Calculated properties

Q: What does r²SCAN give for caesium hydride [#194]?
A: The average volume per atom is 32 Å^3/atom.
In the lab, CsH (Fm-3m) shows a volume of 32.40 Å³/atom (diffraction).

Task: estimate the PBEsol result for Y4Bi3PS4 [I-42m].
Answer: average volume per atom 23 Å^3/atom

Q: What does r²SCAN give for Mg2Ag4SnGeSe8 [#5]?
A: The average volume per atom is 27 Å^3/atom.

Q: What does PBEsol give for NbV2Mo3Si2 [#5]?
A: The average volume per atom is 14 Å^3/atom.

Task: estimate the PET-OMat-S (machine-learned potential) result for Sr2NiCuP2 [#187].
Answer: average volume per atom 21 Å^3/atom

Q: What does r²SCAN give for In2Ga2Al2P3N3 [#25]?
A: The average volume per atom is 17 Å^3/atom.

Q: What does N12 give for HgIn4Sb4Te [Cm]?
A: The average volume per atom is 35 Å^3/atom.

Q: What does PET-OMat-S (machine-learned potential) give for InMn2Rh3 [#123]?
A: The average volume per atom is 15 Å^3/atom.